{"formula": "ZrAu2Al", "sg": "Fm-3m", "xc": "EAM (force field)", "volume [Å³ per atom]": 19}
{"formula": "TaAu5", "sg": "P4/mmm, tetragonal", "xc": "r2SCAN", "density of states within about 0.2 eV of the Fermi level [states/eV per atom]": 0.457}
{"formula": "scheelite-type ScVO4", "sg": "I41/a", "case": "As substituting for V, 1 in 8", "experiment": "undoped ScVO4 (I41/amd): optical gap 3.49 eV (77 K, lowest band of the luminescence excitation spectrum)", "xc": "r2SCAN", "calculated widest gap near the Fermi level [eV]": 2.775, "calculated gap between filled and empty levels [eV]": 2.775}
{"formula": "Ge3C", "sg": "R-3m, rhombohedral", "case": "(11-20) surface plane, 7.3-Å-thick slab", "xc": "r2SCAN", "mean distance to the nearest neighbour [Å]": 2.063, "distance between the film's outermost nuclei [Å]": 6.936, "shortest distance between two atoms [Å]": 1.910}
{"formula": "Cr6N2AsP", "sg": "I-42m, tetragonal", "xc": "PET-OMat-S (machine-learned potential)", "shear modulus (Hill average) [GPa]": 100.9, "Young's modulus (Hill average) [GPa]": 257.1, "highest zone-centre vibration of the computed cell [cm⁻¹]": 621.0, "energy of mixing from Cr3NAs and Cr3NP in the I4/mcm structure [meV/atom]": -1.062, "Poisson's ratio (Hill average)": 0.274, "longitudinal speed of sound in a polycrystal [km/s]": 6.892}
{"formula": "BeCd4Te5", "sg": "Cm, monoclinic", "case": "S incorporated on the Te sublattice (S_{Te}) (next to 1 Be), 1 out of 15", "xc": "r2SCAN+SOC", "remark": "doubtful: it includes the strain energy of another functional's geometry", "substitution energy [eV]": -0.6}
{"formula": "Cu2Cr3TaS8", "sg": "P2/m, monoclinic", "case": "Cd incorporated on the Cu sublattice (Cd_{Cu}), 1 out of 4", "xc": "r2SCAN+rVV10", "remark": "not the ground state", "density of states within about 0.4 eV of the Fermi level [states/eV per atom]": 0.108, "spin polarisation near the Fermi level [%]": -80.10, "net spin moment of the cell [μB]": 17, "largest spin moment on one atom [μB]": 2.866}
{"formula": "A15 Cr3Si", "case": "Nb incorporated on the Cr sublattice (Nb_{Cr}), 1 out of 24", "xc": "PBEsol", "density of states within about 0.4 eV of the Fermi level [states/eV per atom]": 0.669}
{"formula": "Ti5Se4", "sg": "I4/m", "case": "La substituting for Ti (7-fold site), 6.67% La", "xc": "PBEsol", "density of states within about 0.4 eV of the Fermi level [states/eV per atom]": 0.801}
{"formula": "C14N2H6SeS", "sg": "P1", "xc": "rVV10", "calculated band gap [eV]": 1.4}
{"formula": "ZrV2SnSe8", "sg": "C2, monoclinic", "case": "2D sheet, thickness 1 layer", "xc": "r2SCAN", "remark": "doubtful: it includes the strain energy of another functional's geometry", "formation energy [eV per atom]": -0.8}
{"formula": "Ba2AuP", "sg": "Fm-3m", "case": "(110) surface, 13.8 Å film", "xc": "r2SCAN", "calculated smallest direct gap [eV]": 0.872}
{"formula": "Ca3Pd2Sn3", "sg": "C2/m, monoclinic", "case": "(010) surface plane, 6.9-Å-thick slab", "xc": "PBEsol", "mean distance to the nearest neighbour [Å]": 2.820, "distance between the film's outermost nuclei [Å]": 4.824, "shortest distance between two atoms [Å]": 2.615}
{"formula": "Nb4CoAs", "sg": "P4/mcc, tetragonal", "case": "(101) surface plane, 5.9-Å-thick slab", "xc": "HSE06", "calculated band gap [eV]": 0.0}
{"formula": "Nb3AsSe3", "sg": "P63/m, hexagonal", "case": "Sb incorporated on the As sublattice (Sb_{As}), 1 out of 4", "xc": "r2SCAN", "substitution energy [eV]": 1.5}
{"formula": "MoCoP", "sg": "Pnma, orthorhombic", "xc": "PBEsol", "formation energy [eV per atom]": -0.7}
{"formula": "TiTaNbIr", "sg": "F-43m", "case": "(110) surface, 6.7 Å film", "xc": "PBEsol", "density of states within about 0.2 eV of the Fermi level [states/eV per atom]": 1.177}
{"formula": "ordered Zn0.5Cd0.5S", "sg": "Pm, monoclinic", "xc": "SCAN+rVV10", "calculated band gap [eV]": 1.8}
{"formula": "InBi3Te4", "sg": "I4/mmm, tetragonal", "case": "(100) surface plane, 6.4-Å-thick slab", "xc": "HSE06", "remark": "doubtful", "density of states within about 0.2 eV of the Fermi level [states/eV per atom]": 0.639}
{"formula": "CaRu4Sn6", "sg": "I-42m, tetragonal", "case": "(001) surface plane, 9.8-Å-thick slab", "xc": "rMS-RPBEl", "remark": "doubtful: it includes the strain energy of another functional's geometry", "surface energy [J/m²]": 1.4}
{"formula": "Sb4SiS8", "sg": "F-43m", "xc": "HSE06", "onset of strong absorption (10 per μm) [eV]": 2.588, "reflectance at 589 nm [%]": 29.93, "refractive index at 589 nm": 3.416, "extinction coefficient at 589 nm": 0.015, "refractive index at 193 nm": 1.891, "extinction coefficient at 193 nm": 2.117}
{"formula": "TaNb2Mo3", "sg": "Cmm2, orthorhombic", "case": "vanadium incorporated on the Ta sublattice, 1 out of 4", "xc": "PET-OMAD-S (machine-learned potential)", "substitution energy [eV]": 0.1}
{"formula": "Pt6AuGa", "sg": "P4/mmm, tetragonal", "case": "neutral vacant Pt site (Vac_{Pt}) (next to 4 Au and 8 Pt), calculated in a cell of 32 atoms", "xc": "HSE06", "density of states within about 0.4 eV of the Fermi level [states/eV per atom]": 0.669}
{"formula": "Mg3ZrCu4", "sg": "R-3m", "case": "(10-10) surface, 6.4 Å film", "xc": "HSE06", "density of states within about 0.2 eV of the Fermi level [states/eV per atom]": 0.395}